Simulation summary

[r²SCAN] GaAl3P2Bi2 (space group R3m, No. 160), (0001) in-plane biaxial strain of -0.75%: a-axis length = 4.147 Å, unit-cell parameter c = 41.31 Å, crystal density = 5.106 g/cc, ⟨d_NN⟩ = 2.486 Å, shortest Ga–X distance (X in the first shell) = 2.484 Å, longest Ga bond length in the first coordination shell = 2.732 Å
[PBEsol] Sr2CdO3 (space group I4/mmm, No. 139), at a pressure of 4 GPa: a-axis length = 3.511 Å, unit-cell parameter c = 14.56 Å, crystal density = 6.210 g/cc, ⟨d_NN⟩ = 2.346 Å, shortest Cd–X distance (X in the first shell) = 2.342 Å, longest Cd bond length in the first coordination shell = 2.482 Å
[r²SCAN] Mg3Cd2ZnS6 (space group P3m1, No. 156): a-axis length = 4.028 Å, unit-cell parameter c = 19.68 Å, crystal density = 3.335 g/cc, ⟨d_NN⟩ = 2.445 Å
[r2SCAN+D3(BJ)] tetradymite-type Sb2SeTe2, at a pressure of 3 GPa: a-axis length = 4.133 Å, unit-cell parameter c = 29.11 Å, crystal density = 6.684 g/cc, ⟨d_NN⟩ = 2.950 Å, shortest Sb–X distance (X in the first shell) = 2.947 Å, longest Sb bond length in the first coordination shell = 2.962 Å; vs experimental value: Sb2SeTe2 (R-3m) at ambient pressure: a = 4.188, c = 29.937 Å (302 K, diffraction)
[r²SCAN] V6Mo3MnCr2 (space group Cmmm, No. 65), uniaxial strain ε = -1.2% along [010]: a-axis length = 4.240 Å, b = 12.46 Å, unit-cell parameter c = 5.970 Å, crystal density = 7.923 g/cc, ⟨d_NN⟩ = 2.533 Å, shortest Mn–X distance (X in the first shell) = 2.510 Å
[r²SCAN] YPd2Al (space group P63/mmc), at 9 GPa: a-axis length = 4.263 Å, unit-cell parameter c = 8.877 Å, crystal density = 7.812 g/cc, ⟨d_NN⟩ = 2.644 Å; vs experimental value: YPd2Al (P63/mmc) at ambient pressure: a = 4.339, c = 9.105 Å (single crystal, single-crystal X-ray diffraction)
[r²SCAN] Ni7Ag (space group Fm-3m): a-axis length = 7.139 Å, crystal density = 9.468 g/cc, ⟨d_NN⟩ = 2.524 Å
[r²SCAN] CsVOBrCl3 (space group P1), +1% biaxial strain in the (100) plane: a-axis length = 5.371 Å, b = 6.357 Å, unit-cell parameter c = 7.108 Å, crystal density = 3.120 g/cc, ⟨d_NN⟩ = 2.274 Å, shortest Cl–X distance (X in the first shell) = 2.253 Å
[r²SCAN] NaLiGa2S4 (space group I-4, No. 82): a-axis length = 5.972 Å, unit-cell parameter c = 9.709 Å, crystal density = 2.855 g/cc, ⟨d_NN⟩ = 2.360 Å
[r²SCAN] GeSi2 (space group P-3m1): a-axis length = 3.895 Å, unit-cell parameter c = 9.535 Å, crystal density = 3.414 g/cc, ⟨d_NN⟩ = 2.369 Å, shortest Ge–X distance (X in the first shell) = 2.391 Å, longest Ge bond length in the first coordination shell = 2.406 Å
[r²SCAN] ScRh3B2 (space group P6/mmm, No. 191): a-axis length = 5.344 Å, unit-cell parameter c = 3.044 Å, crystal density = 8.277 g/cc, ⟨d_NN⟩ = 2.313 Å, shortest Rh–X distance (X in the first shell) = 2.167 Å, longest Rh bond length in the first coordination shell = 2.167 Å
[r²SCAN] Mg2BiAsO6 (space group Cmcm): a-axis length = 7.894 Å, b = 12.28 Å, unit-cell parameter c = 5.399 Å, crystal density = 5.440 g/cc, ⟨d_NN⟩ = 1.861 Å, Bi–neighbour distance averaged over the 4 closest atoms = 2.218 Å
[r²SCAN] CaPdCuZn (space group R3m, No. 160): a-axis length = 4.293 Å, unit-cell parameter c = 14.64 Å, crystal density = 5.871 g/cc, ⟨d_NN⟩ = 2.600 Å
[r²SCAN] Hf2V3Co (space group R-3m): a-axis length = 5.096 Å, unit-cell parameter c = 12.35 Å, crystal density = 10.20 g/cc, ⟨d_NN⟩ = 2.673 Å, shortest V–X distance (X in the first shell) = 2.530 Å, longest V bond length in the first coordination shell = 2.548 Å
[r²SCAN] Pb6S5 (space group C2/m), +1% biaxial strain in the (001) plane: a-axis length = 7.252 Å, b = 12.58 Å, unit-cell parameter c = 7.170 Å, crystal density = 7.569 g/cc, ⟨d_NN⟩ = 2.951 Å, shortest S–X distance (X in the first shell) = 2.947 Å
[HSE06] Au2S (space group Pn-3m, No. 224): a-axis length = 5.304 Å, crystal density = 9.482 g/cc, ⟨d_NN⟩ = 2.297 Å, shortest S–X distance (X in the first shell) = 2.297 Å, longest S bond length in the first coordination shell = 2.297 Å; vs experimental value: a = 5.02 Å (Cu2O type, metastable compound), density 11 g/cm³ (cubic, 298 K)
[r²SCAN] CdIn2SnAs4 (space group I-42m, No. 121): a-axis length = 6.127 Å, unit-cell parameter c = 12.12 Å, crystal density = 5.551 g/cc, ⟨d_NN⟩ = 2.633 Å, In–neighbour distance averaged over the 4 closest atoms = 2.648 Å
[r²SCAN] SrPb5Te6 (space group C2/m), at 4.5 GPa: a-axis length = 7.812 Å, b = 13.52 Å, unit-cell parameter c = 7.808 Å, crystal density = 8.067 g/cc, ⟨d_NN⟩ = 3.175 Å, shortest Te–X distance (X in the first shell) = 3.165 Å
[r²SCAN] NbW2Mo9 (space group Immm, No. 71), (010) in-plane biaxial strain of -0.75%: a-axis length = 4.444 Å, b = 9.007 Å, unit-cell parameter c = 9.426 Å, crystal density = 11.65 g/cc, ⟨d_NN⟩ = 2.717 Å, shortest W–X distance (X in the first shell) = 2.711 Å
[r²SCAN] Au2Cu2In (space group C2/m, No. 12): a-axis length = 8.656 Å, b = 4.104 Å, unit-cell parameter c = 6.037 Å, crystal density = 13.29 g/cc, ⟨d_NN⟩ = 2.672 Å, ∠(a, c) of the conventional cell = 132.2 °
[r2SCAN+D3(BJ)] SiC (space group Cmmm, No. 65), at a pressure of 3 GPa: a-axis length = 3.719 Å, b = 9.600 Å, unit-cell parameter c = 3.124 Å, crystal density = 2.388 g/cc, ⟨d_NN⟩ = 1.613 Å, shortest C–X distance (X in the first shell) = 1.367 Å; vs experimental value: SiC (2H wurtzite, P63mc) at ambient pressure: density 3.2 g/cm³ (single crystal, X-ray density, X-ray diffraction)
[r²SCAN] ZrRhPdAl (space group I-4m2, No. 119): a-axis length = 4.174 Å, unit-cell parameter c = 7.335 Å, crystal density = 8.511 g/cc, ⟨d_NN⟩ = 2.778 Å
[r²SCAN] HfTiAu2 (space group P4mm, No. 99), (001) in-plane biaxial strain of -1.5%: a-axis length = 3.363 Å, unit-cell parameter c = 6.312 Å, crystal density = 14.43 g/cc, ⟨d_NN⟩ = 2.774 Å, shortest Au–X distance (X in the first shell) = 2.728 Å, longest Au bond length in the first coordination shell = 3.363 Å
[HSE06] Cu2Ga2SeTe3 (space group C2): a-axis length = 13.16 Å, b = 5.972 Å, unit-cell parameter c = 5.954 Å, crystal density = 5.768 g/cc, ⟨d_NN⟩ = 2.508 Å, ∠(a, c) of the conventional cell = 116.3 °
[r²SCAN] Y2Pt2Sn (space group Immm, No. 71): a-axis length = 4.535 Å, b = 5.764 Å, unit-cell parameter c = 8.396 Å, crystal density = 10.39 g/cc, ⟨d_NN⟩ = 2.787 Å
[r²SCAN] Nb2Pt (space group I4/mcm, No. 140), at a pressure of 6 GPa: a-axis length = 6.333 Å, unit-cell parameter c = 5.166 Å, crystal density = 12.21 g/cc, ⟨d_NN⟩ = 2.680 Å, shortest Nb–X distance (X in the first shell) = 2.728 Å, longest Nb bond length in the first coordination shell = 2.729 Å
[r²SCAN] MgLaScCd (space group Imm2, No. 44): a-axis length = 5.325 Å, b = 5.321 Å, unit-cell parameter c = 7.547 Å, crystal density = 4.979 g/cc, ⟨d_NN⟩ = 3.261 Å, Cd–neighbour distance averaged over the 8 closest atoms = 3.262 Å
[r²SCAN] InGaNAs (space group R3m, No. 160): a-axis length = 3.738 Å, unit-cell parameter c = 37.82 Å, crystal density = 5.952 g/cc, ⟨d_NN⟩ = 2.195 Å, shortest In–X distance (X in the first shell) = 2.145 Å, longest In bond length in the first coordination shell = 2.241 Å
[r²SCAN] cubic CaSiO3 perovskite (space group Pm-3m): a-axis length = 3.571 Å, crystal density = 4.236 g/cc, ⟨d_NN⟩ = 1.933 Å, shortest Ca–X distance (X in the first shell) = 2.525 Å, longest Ca bond length in the first coordination shell = 2.525 Å; vs experimental value: density 4.25 g/cm³ (perovskite)
[r²SCAN] Mn2CoGa (space group F-43m, No. 216) (remark: doubtful: the run may have ended in a false, metastable or unconverged electronic or spin state): a-axis length = 5.893 Å, crystal density = 7.741 g/cc, ⟨d_NN⟩ = 2.552 Å; vs experimental value: a = 5.865 Å (X-ray diffraction)
[r²SCAN] CaCo2Si2 (space group I4/mmm, No. 139), uniaxial strain ε = +2% along [110]: a-axis length = 3.901 Å, unit-cell parameter c = 9.815 Å, crystal density = 4.762 g/cc, ⟨d_NN⟩ = 2.413 Å, shortest Co–X distance (X in the first shell) = 2.259 Å, longest Co bond length in the first coordination shell = 2.259 Å; vs experimental value: unstrained CaCo2Si2 (I4/mmm): a = 3.916, c = 9.918 Å (X-ray diffraction)
[r²SCAN] LaAlWO6 (space group P312, No. 149): a-axis length = 5.065 Å, unit-cell parameter c = 5.186 Å, crystal density = 6.425 g/cc, ⟨d_NN⟩ = 1.966 Å